Computed values

orthorhombic Au$_{2}$PtBa$_{2}$ (space group Cmcm) | DFT (PBEsol) | volume: 28.3 Å³ per atom
AuCu3-type Sn$_{3}$Gd | r2SCAN meta-GGA | volume: 26.0 Å³ per atom; vs measured: volume = 25.46 Å³/atom (diffraction)
tetragonal FeBaO$_{2}$ (space group P4/mmm) | r2SCAN meta-GGA | volume: 15.6 Å³ per atom
monoclinic H$_{4}$Si$_{3}$O$_{4}$ (space group P2$_{1}$/c) | r2SCAN+D4 | volume: 12.3 Å³ per atom
triclinic Mn$_{7}$Ag$_{8}$PoF$_{48}$ (space group P1) | r2SCAN+U | volume: 13.1 Å³ per atom
rhombohedral V$_{3}$Li$_{16}$S$_{11}$ (space group R$\bar{3}$m) | r2SCAN+rVV10 | volume: 15.0 Å³ per atom
hexagonal Nb$_{7}$Cu$_{3}$O$_{19}$ (space group P6$_{3}$/m) | r2SCAN+U | volume: 11.8 Å³ per atom
cubic ZnMg$_{3}$SrTe$_{5}$ (space group P2$_{1}$3) | r2SCAN+rVV10 | volume: 32.5 Å³ per atom
In2GaAs3 (space group P3m1) | r2SCAN meta-GGA | volume: 26.6 Å³ per atom
tetragonal In$_{2}$Cs$_{2}$SiSe$_{6}$ (space group I4/mcm) | HSE06 hybrid DFT | volume: 36.4 Å³ per atom
orthorhombic InPO$_{4}$ (space group Pmn2$_{1}$) | r2SCAN meta-GGA | volume: 11.5 Å³ per atom; vs measured: InPO4 (Cmcm): volume = 11.75 Å³/atom (diffraction)
triclinic HgAgI$_{2}$ (space group P$\bar{1}$) | HSE06+D3 | volume: 32.3 Å³ per atom
orthorhombic AlY$_{3}$O$_{6}$ (space group Cmc2$_{1}$) | r2SCAN+rVV10 | volume: 12.9 Å³ per atom
orthorhombic Zn$_{12}$Ni$_{34}$N$_{11}$ (space group Amm2) | r2SCAN meta-GGA | volume: 10.4 Å³ per atom
Sr2MgO2Cl2 (space group I4/mmm) | r2SCAN+rVV10 | volume: 17.7 Å³ per atom
hexagonal Sc$_{5}$B$_{8}$Bi$_{2}$ (space group P$\bar{6}$m2) | r2SCAN+rVV10 | volume: 13.6 Å³ per atom
trigonal Sc$_{27}$GeN$_{24}$ (space group P3m1) | r2SCAN meta-GGA | volume: 12.2 Å³ per atom
Hf3ZrS8 (space group R-3m) | r2SCAN+rVV10 | volume: 22.8 Å³ per atom
triclinic ZrHfO$_{4}$ (space group P$\bar{1}$) | r2SCAN meta-GGA | volume: 11.7 Å³ per atom
cubic Zn$_{7}$CdSe$_{8}$ (space group F$\bar{4}$3m) | r2SCAN meta-GGA | volume: 23.5 Å³ per atom
triclinic Zn$_{2}$CaRb$_{2}$Si$_{2}$H$_{10}$ (space group P$\bar{1}$) | r2SCAN meta-GGA | volume: 17.2 Å³ per atom
orthorhombic MgMoB₄ (space group No. 71) | r2SCAN meta-GGA | volume: 8.8 Å³ per atom
Ti3AlSi2 (space group Pnma) | r2SCAN meta-GGA | volume: 15.4 Å³ per atom
tetragonal Th$_{7}$Ni$_{2}$O$_{12}$ (space group I4/mmm) | r2SCAN meta-GGA | volume: 15.5 Å³ per atom
hexagonal BeCO$_{3}$ (space group P6$_{3}$/m) | r2SCAN+rVV10 | volume: 11.1 Å³ per atom
tetragonal CdCu$_{2}$Si$_{2}$P$_{4}$ (space group I$\bar{4}$) | r2SCAN+rVV10 | volume: 19.0 Å³ per atom
cubic Sn$_{2}$Ni$_{20}$VB$_{6}$ (space group Fm$\bar{3}$m) | r2SCAN meta-GGA | volume: 10.0 Å³ per atom
tetragonal In$_{3}$TlP$_{4}$S$_{16}$ (space group P$\bar{4}$) | HSE06+D3 | volume: 23.2 Å³ per atom
hexagonal Pt$_{3}$B (space group P6$_{3}$/mcm) | r2SCAN meta-GGA | volume: 13.6 Å³ per atom
rhombohedral Mo$_{13}$NiS$_{26}$ (space group R3) | HSE06+D3 | volume: 16.6 Å³ per atom
trigonal SnBeF$_{4}$ (space group P3) | r2SCAN+rVV10 | volume: 14.4 Å³ per atom
Pt6GeSi (space group I-42m) | r2SCAN meta-GGA | volume: 15.0 Å³ per atom